First-principles data

LDA predicts that L10 PtFe (space group #123) ((001) in-plane biaxial strain of +1.6%, no out-of-plane cell relaxation) has a total magnetic moment per atom of 1.6 Bohr magnetons per atom. Measurements on unstrained PtFe (P4/mmm) find a net moment of 1.7 μB/atom. SCAN gives Al2RuBiO6 (space group #146) (at p = 5 GPa) a total magnetic moment per atom of 0.1 Bohr magnetons per atom. vdW-DF-cx gives Ga2MnO4 (space group #227) a total magnetic moment per atom of 0.0 Bohr magnetons per atom. LDA gives NiCdAg3Se4 (space group #215) (-0.5% uniaxial deformation along [001]) a total magnetic moment per atom of 0.1 Bohr magnetons per atom.